Simulation summary

When Tl7Ag36Te22 in Fm-3m, No. 225 is calculated with r2SCAN+rVV10, the volume is 24.8 Å³/atom. Experimentally, Tl7Ag36Te22 (Fm-3m) has a volume of 25.28 Å³/atom (diffraction).
We ran r²SCAN on a (21-31)-oriented Y6VO12 surface in R-3, No. 148 (O termination above O and 2 O) and found that its outward shift δz of outer O atoms with respect to mid-slab is -0.24 Å.
We ran PBE0 on the La_Zr-N_O associate in baddeleyite (ZrO2) (remark: the host may rearrange around La_Zr–N_O(+6); La_Zr–N_O(+6) may not be converged; the host may rearrange around La_Zr(+1)) and found that its binding energy (positive means attraction) for (La_Zr-N_O)^{••••••} from La_Zr^{•} + N_O^{•••••} is 1.31 eV.
When a S_O center in moganite (SiO2) in C2/c, No. 15 (Wyckoff site 8f, x = 0.11, y = 0.16, z = 0.93) is calculated with HSE06, the charge-state transition level (+/0) referenced to the VBM is 1.62 eV and the charge-state transition level (+/0) under the CBM is 6.15 eV.
We ran r²SCAN on the (10-1) surface of Ge3Se2S in C2/m (ending in Ge3Se2S over Ge3Se2S) and found that its outward shift δz of outer Ge atoms with respect to mid-slab is -0.22 Å, its outward shift δz of outer S atoms with respect to mid-slab is -0.25 Å and its outward shift δz of outer Se atoms with respect to mid-slab is -0.13 Å.
When a V_I center in RbI3 in Pnma, No. 62 (Wyckoff position 4c at (0.34, 0.25, 0.35)) is calculated with r2SCAN+rVV10 with HSE06 band edges (remark: From another starting structure this defect rearranged the whole cell, so a lower form exists, its energies are upper limits, and its levels may be wrong), the zero-phonon line (ZPL) for electron capture at q = 0 is 1.30 eV, the relaxation energy E_rel (electron capture, initial charge 0) is 0.89 eV, the average phonon energy ⟨ħω⟩ for electron trapping at a defect of charge 0 is 9 meV, the lower bound on the Huang–Rhys factor S for electron capture in charge state 0 is 98.4 and the classical barrier height Eb for radiationless electron capture at defect charge 0 is 0.05 eV.
When a (010)-oriented Na2YbCdSb2 surface in Pmc21, No. 26 (Na termination above Na and, on the other side, Sb termination above Na) is calculated with r2SCAN+rVV10, the mean surface energy γ is 0.64 J/m2 and the average isotropic surface stress (positive = tensile) is 0.6 N/m.
When InAl3P4 in P-43m, No. 215 is calculated with r²SCAN, the volume is 21.7 Å³/atom.
When the H_i-H_i associate in α-Ge is calculated with HSE06, the binding energy (positive means attraction) for (H_i-H_i)^{×} from H_i′ + H_i^{•} is 2.15 eV.
We ran r²SCAN on a (001)-oriented monoclinic LaS2 surface (LaS termination above S) and found that its E_surf is 0.89 J/m2.
When a neutral V_Zr center in Zr2Se in Pnnm, No. 58 (Wyckoff position 4g (0.3, 0.7, 0), Zr-rich limit) is calculated with r²SCAN, the unrelaxed defect formation energy is 1.59 eV and the net moment change is 0.0 Bohr magnetons.
When interstitial S in TbSF in P4/nmm is calculated with r2SCAN with HSE06 band edges, the free-to-bound emission linewidth at room temperature (electron capture in charge state +1) is 0.40 eV.
When the (101) surface of Ba2ScO4 in I4/mmm (ending in half a plane of O over Ba) is calculated with r²SCAN, the E_surf is 0.84 J/m2.
We ran r²SCAN on a (100)-oriented α-ZnSO4 surface (O termination above S and 3 O) and found that its offset of occupied surface levels above the VB edge is 0.84 eV, its energy of the lowest unoccupied surface state below the CBM is 0.15 eV and its mean in-plane tensile surface stress is 0.4 N/m.
We ran r2SCAN with HSE06 band edges on a S_O center in C-type La2O3 (remark: further charges may be stable) and found that its charge-state transition level (4+/2+) referenced to the VBM is 1.18 eV, its charge-state transition level (4+/2+) under the CBM is 3.74 eV, its charge-state transition level (2+/0) referenced to the VBM is 1.70 eV, its charge-state transition level (2+/0) under the CBM is 3.22 eV, its charge-state transition level (0/−) referenced to the VBM is 4.45 eV and its charge-state transition level (0/−) under the CBM is 0.47 eV.
When a V_O center in CsNO2 in P3121, No. 152 is calculated with r2SCAN with HSE06 band edges, the number of unpaired electrons in the +1 charge state is 1 and the number of unpaired electrons in the 0 charge state is 2.
We ran HSE06 on a (10-11)-oriented LiMg4Os2H13 surface in P63/mmc, No. 194 (MgH termination above MgH3, from the bulk band edges) and found that its IP is 5.82 eV.
We ran r2SCAN+rVV10 with HSE06 band edges on Ga vacancy in gamma-GaSe in R3m (site 3a at 0 0 0.1, in the growth that favours it most) (remark: further charges may be stable) and found that its defect formation energy of the 0 charge state for EF at the valence band edge is 2.30 eV, its defect formation energy of the -1 charge state for EF at the valence band edge is 2.36 eV, its defect formation energy of the -2 charge state for EF at the valence band edge is 3.83 eV and its defect formation energy of the -3 charge state for EF at the valence band edge is 5.42 eV.
When a (2-10)-oriented Ba3P4O13 surface in P-1, No. 2 (O termination above O (out of 3 O), 2 O (out of 3 O) and 3 O) is calculated with r²SCAN, the offset of occupied surface levels above the VB edge is 0.81 eV and the mean in-plane tensile surface stress is 0.6 N/m.
When the Sc_Hf-Sc_Hf associate in HfZrO4 in Pc, No. 7 (ordered arrangement of the alloy atoms) is calculated with PBE0, the charge-state transition level (0/2−) referenced to the VBM is 1.72 eV.
We ran r2SCAN with HSE06 band edges on a V_S center in Ca2AgBiS4 in Fmm2, No. 42 (position 8d, fractional coordinates 0.24, 0, 0.71, growth limit with the lowest E_form for this defect) (remark: further charges may be stable) and found that its defect formation energy at mid-gap is 1.75 eV.
When a random alloy of Cd0.625Cr0.375Se in P63mc is calculated with r2SCAN+rVV10, the formation enthalpy is -0.60 eV per atom.
When a Li_Sn center in SnPO3F in P21/c, No. 14 (at the chemical potential limit most favorable to the defect) is calculated with r2SCAN+rVV10 with HSE06 band edges (remark: further charges may be stable), the defect formation energy at mid-gap is 0.74 eV.
When a Fe_Ga center in AgGaGeS4 in I-4, No. 82 (at the chemical potential limit most favorable to the defect) is calculated with r2SCAN with HSE06 band edges (remark: further charges may be stable), the defect formation energy of the +3 charge state for EF at the valence band edge is 0.82 eV, the defect formation energy of the +2 charge state for EF at the valence band edge is 0.46 eV, the defect formation energy of the +1 charge state for EF at the valence band edge is 0.45 eV, the defect formation energy of the 0 charge state for EF at the valence band edge is 0.30 eV and the defect formation energy of the -1 charge state for EF at the valence band edge is 2.03 eV.